GaLaNiZn (space group R3m) by PET-OMat-S (machine-learned potential) -> bulk modulus 72 GPa
Ca3Li2Sr (space group P4mm) by PET-MAD-S 1.6 (machine-learned potential) -> lowest optical phonon at the zone centre (negative if imaginary) 58.70 cm⁻¹
FeGaRhZr (space group F-43m) by BLYP -> energy of formation -0.52 eV/atom
Ruddlesden-Popper distrontium titanate, under biaxial strain of +1% in the (110) plane by PET-OMAD-S (machine-learned potential) -> lowest optical phonon at the zone centre (negative if imaginary) 104.8 cm⁻¹, mean lattice thermal conductivity at 300 K 4.536 W/(m K), lattice thermal conductivity across the c axis at 300 K 5.261 W/(m K), lattice thermal conductivity along the c axis at 300 K 3.086 W/(m K), mean lattice thermal conductivity at 300 K with a single isotope of each element 4.547 W/(m K); vs lab value: Sr2TiO4 (I4/mmm): thermal conductivity 2.9 W/(m K) (film, 200 nm, along c, 295 K, time-domain thermoreflectance)
MgInNO (space group Pmc21) by LDA -> lowest optical phonon at the zone centre (negative if imaginary) 75.62 cm⁻¹
Ag2FLiO4S (space group P-42m) by r²SCAN -> calculated band gap 1.58 eV
Cd3MgS2Te2 (space group R3m) by HSE -> mean electron mass 0.16 m_e
Cu3Au-type Pt3Sn, under biaxial strain of -2% in the (001) plane by HSE -> lowest optical phonon at the zone centre (negative if imaginary) 91.25 cm⁻¹
N4Ti3W (space group Cmm2) by HSE -> density of states within about 0.2 eV of the Fermi level 0.118 states/eV per atom
AuSi (space group Immm) by r²SCAN (remark: without LO-TO splitting) -> top optical phonon 416 cm-1
Ga2Na2S3Se (space group C2) by GGA-PBEsol -> bulk modulus 34 GPa
AsTi2 (space group P4/nmm) by r²SCAN+rVV10 -> density of states within about 0.2 eV of the Fermi level 0.699 states/eV per atom
AsGa2Sb (space group P3m1), -1.2% uniaxial strain parallel to [11-20] by r²SCAN+D3(BJ) -> energy relative to the unstrained cell 1.018 meV/atom, uniaxial stress, positive in tension -1.122 GPa
BiCdCs (space group P4/nmm) by GGA-PBEsol -> lowest optical phonon at the zone centre (negative if imaginary) 23.33 cm⁻¹
HfSiTi (space group Ima2) by r²SCAN -> electron-phonon coupling constant λ 0.248, electrons' mean free path at 300 K 9.221 nm
chalcopyrite AgTlSe2 (space group I-42d) by PBEsol+D3(BJ) -> volume 27.4 Å³/atom; vs lab value: AgTlSe2 (P-31m): volume 28.01 Å³/atom (diffraction)
Ag3PY (space group P4mm) by HSE (remark: doubtful: it includes the strain energy of another functional's geometry) -> energy of formation -0.42 eV/atom
AlV2 (space group I4/mmm) by PET-OMAD-S (machine-learned potential) -> shear modulus (Hill average) 61.01 GPa, Young's modulus (Hill average) 160.3 GPa, elastic constant C11 194.5 GPa, elastic constant C12 153.3 GPa, elastic constant C13 95.87 GPa, elastic constant C33 216.2 GPa
PbZn3Se3Te (space group P3m1) by r²SCAN -> energy of formation -0.63 eV/atom
CdI4Nb (space group C2/m) by r²SCAN+D3(BJ) -> lattice constant a 14.97 Å, lattice constant b 3.892 Å, lattice constant c 7.761 Å, β of the conventional cell 116.5 °
InIr2Mg (space group Fm-3m) by LDA -> density of states within about 0.2 eV of the Fermi level 0.285 states/eV per atom, mean Fermi velocity 8.942 10⁵ m/s, Drude plasma energy (mean over directions) 6.422 eV, resistivity times mean free path, ρλ (mean over directions) 11.33 10⁻¹⁶ Ω m²
AgZn2Zr3 (space group P4/mmm) by MACE-MPA-0 (machine-learned potential) -> energy of formation -0.18 eV/atom
S3Se3Sn2Zr (space group P3m1), P = 2 GPa by optB88-vdW -> volume 23.8 Å³/atom
GaInP3Y (space group P6_3mc) by GGA-PBEsol (remark: doubtful) -> mean electronic relative permittivity 10.60, long-wavelength refractive index (mean over directions) 3.256
Ag2AuRbS2 (space group C2/m) by DD-RSH-CAM+SOC -> calculated band gap 3.23 eV
wurtzite ZnSe (space group P63mc), -4.5% biaxial strain in the (10-10) plane by r²SCAN -> energy relative to the unstrained cell 35.52 meV/atom, mean in-plane stress, positive in tension -5.688 GPa
Ga4InP4Sb (space group R3m), [11-20], [1-100] shear strain component = +6.75% by PET-MAD-S 1.6 (machine-learned potential) (remark: without LO-TO splitting) -> top optical phonon 382 cm-1
V3C2 (space group R-3c) by r²SCAN -> density of states within about 0.2 eV of the Fermi level 0.635 states/eV per atom
Cs2F5K2Rb (space group C2/m) by HSE (remark: doubtful) -> hole mass (harmonic mean over directions) 5.295 m_e
Au2HgS2Se2Si (space group C2) by GGA-PBEsol (remark: without LO-TO splitting) -> top optical phonon 481 cm-1
B2Al4P3As3 (space group P3m1) by LDA -> energy of formation -0.13 eV/atom
CsKO3Sn2 (space group C2) by HSE -> calculated band gap 2.16 eV